| Formula | Space group | Case | expt. | Theory | Calculated band gap [eV] |
|---|---|---|---|---|---|
| tetragonal LiBO₂ | - | -1.5% uniaxial strain along [001], other dimensions held | unstrained LiBO2 (P21/c): optical gap = 7.56 eV (vacuum-UV transmission cutoff) | PBE | 7.42 |
| ScGaN2 | P3m1 | +1% biaxial strain in the (11-20) plane | - | PBE | 2.01 |
| Cu₂NCl | P3m1 | - | - | MS2 | 0.00 |
| LuAuSn | P63mc | at 6 GPa | - | TPSS | 0.00 |